Computed values

With r2SCAN, we obtain for Sc6AuGa3 (P21/m) an average volume per atom of 20.3 Å³/atom.

With r2SCAN, we obtain for hexagonal ordered YCuSn0.5Si0.5 (P-6m2, hexagonal) an average volume per atom of 20.3 Å³/atom.

Calculations on rhombohedral Cs3Rb3CaCl8 (R-3m, rhombohedral) with r²SCAN+rVV10 yield an average volume per atom of 39.1 Å³/atom.

Calculations on hexagonal YPt4Ga6 (P-6m2, hexagonal) with r2SCAN yield an average volume per atom of 16.9 Å³/atom.

Calculations on rhombohedral Na2TlSbF6 (R3, rhombohedral) with r2SCAN yield an average volume per atom of 16.4 Å³/atom.

Measurements on Na2HP3O9 (P-1) find a volume of 12.55 Å³/atom (diffraction). With r2SCAN, we obtain for triclinic Na2HP3O9 (P-1, triclinic) an average volume per atom of 12.4 Å³/atom.

With r2SCAN, we obtain for hexagonal Sr2Al3Ge (P-6m2, hexagonal) an average volume per atom of 26.9 Å³/atom.

With r2SCAN, we obtain for trigonal Zr4Ge2CN (P-3m1, trigonal) an average volume per atom of 16.2 Å³/atom.